First-principles data

When C4H9NO4Se [Pc, no. 7] ((001) in-plane biaxial strain of -0.8%) is calculated with r2SCAN+D3(BJ) (remark: doubtful), the effective mass of electrons is 2.78 mₑ. We ran r²SCAN on TiSi2-type TiGe2 and found that its lattice constant a is 5.045 Å, its lattice constant b is 8.626 Å, its c lattice constant is 8.732 Å, its density is 6.752 g/cm^3, its ⟨dNN⟩ is 2.616 Å and its shortest bond length from Ge to its first coordination sphere is 2.616 Å. When it is measured, a = 8.611, b = 5.031, c = 8.789 Å (powder XRD, on the paper's own axes) and the density is 6.69 g/cm³ (TiSi2 type, X-ray).